Calculated properties

CsSbTe2 (space group R-3m); DFT-HSE06; formation energy: -0.56 eV/atom
Hf3TaC (hafnium tantalum carbide) (space group Pm-3m, no. 221); LDA+SOC; formation energy: -0.21 eV/atom
Y-Zr-Al compound YZr5Al4 (space group P4/mmm, no. 123); DFT-r2SCAN; formation energy: -0.34 eV/atom
TiSi3C4 (space group R3m); RPA@r²SCAN; formation energy: -0.21 eV/atom
InSb3STe5 (space group Cm, no. 8); r²SCAN+D3(BJ)-ATM; formation energy: -0.22 eV/atom
Y4As3S (space group Cmmm); WC (remark: doubtful: it includes the strain energy of another functional's geometry); formation energy: -1.77 eV/atom
TiTaWAl (space group P4mm); PET-OMat-S (machine-learned potential); formation energy: -0.23 eV/atom
GaCd2NaSe2S2 (space group Fmm2, no. 42); DFT-r2SCAN; formation energy: -0.93 eV/atom
TiAl (space group Pnma); r²SCAN+rVV10 (remark: doubtful: it includes the strain energy of another functional's geometry); formation energy: -0.43 eV/atom; vs experimental value: TiAl (P4/mmm): formation enthalpy = -72.81 kJ/mol, or -0.3773 eV/atom
Sc-Ru-Ir compound Sc2RuIr (space group P4/mmm, no. 123); OFR2; formation energy: -0.82 eV/atom
VHfSi2O7 (space group C2, no. 5); DFT-HSE06; formation energy: -3.03 eV/atom
FrScTe2 (francium scandium telluride) (space group P6_3/mmc, no. 194); DFT-HSE06; formation energy: -1.40 eV/atom
Ba-Ca-Mg compound BaCa4Mg (space group P4/mmm, no. 123); DFT-PBEsol; formation energy: 0.00 eV/atom
In3Tl2Cl2Br3 (space group Cm, no. 8); BEEF-vdW; formation energy: -1.01 eV/atom
InGaAl4N3P3 (space group Cm); DFT-HSE06; formation energy: -0.65 eV/atom
ordered PbGe0.5Si3.5 (space group R3m, no. 160); AM05 (remark: doubtful: it includes the strain energy of another functional's geometry); formation energy: 0.28 eV/atom
Ti3SiN2 (space group P6_3/mmc, no. 194); rev-vdW-DF2 (remark: doubtful: it includes the strain energy of another functional's geometry); formation energy: -1.54 eV/atom
Hf-Pt-Rh-In compound HfPtRhIn (space group F-43m, no. 216); SevenNet-0 (machine-learned potential); formation energy: -0.80 eV/atom
Cs2GeS3 (space group C2/m, no. 12); r²SCAN+D3(BJ)-ATM (remark: doubtful: it includes the strain energy of another functional's geometry); formation energy: -1.21 eV/atom
Cs4SSe (space group R-3m); BLYP+D3 (remark: doubtful: it includes the strain energy of another functional's geometry); formation energy: -1.48 eV/atom
Ti3GaC2 (titanium gallium carbide) (space group P6_3/mmc, no. 194); WC; formation energy: -0.90 eV/atom
Ta3GaB3 (space group Imm2); PET-OMAD-S (machine-learned potential) (remark: doubtful: it relaxed to a cell whose proportions differ from the given one's by over 8%); formation energy: -0.50 eV/atom
SrAl2S4 (space group Cccm); DFT (LDA) (remark: doubtful: it includes the strain energy of another functional's geometry); formation energy: -1.63 eV/atom
TiSiN2O (space group Cc); DFT-r2SCAN; formation energy: -1.93 eV/atom